calcium vanadium oxide (Ca2V2O7) (P-1) (+2% isotropic strain within the (001) plane) was studied in HSE06, where its computed band gap equals 4.5 eV. When unstrained Ca2V2O7 (P-1) is measured, the band gap is 2.67 eV (powder, UV-visible absorption edge). Within HSE06, magnesium titanium nitride (MgTiN2) (R-3m) (+3% isotropic strain within the (0001) plane) is found to have a computed band gap of 1.5 eV. GaZn2PN4 (I-4) (+2% isotropic strain within the (001) plane) was studied in HSE06, where its computed band gap equals 3.7 eV. Within LAK, Ag5Cu intermetallic (P4/mmm) is found to have a computed band gap of 0.0 eV. PtTeO4 (I-4) was studied in HSE06, where its computed band gap equals 1.6 eV. Within LDA, potassium nitride (KN3) (R-3m) ([1-100], [11-20] shear strain component = +2.25%) is found to have a computed band gap of 4.0 eV. Within HSE06, ordered AgFeSe0.5Te1.5 (C2) (remark: not the ground state) is found to have a computed band gap of 0.0 eV. ordered Sn0.125Si0.875 (Cmm2) was studied in HSE06, where its computed band gap equals 0.6 eV. nickel gallium silicide (Ni2GaSi) (P63/mmc) (same cell size and shape as Ni2GaAl) was studied in HSE06, where its computed band gap equals 0.0 eV. copper bismuth oxide (CuBiO4) (I-4) was studied in PBEsol+DMFT, where its computed band gap equals 1.6 eV. Within M11, copper aluminum telluride (CuAlTe2) (I-42d) (-1.6% isotropic strain within the (001) plane) is found to have a computed band gap of 6.5 eV. Measurements on unstrained CuAlTe2 (I-42d) find a band gap of 2.06 eV (approximate). AlGa2PdPt2Ti3 (Amm2) was studied in r2SCAN, where its computed band gap equals 0.0 eV.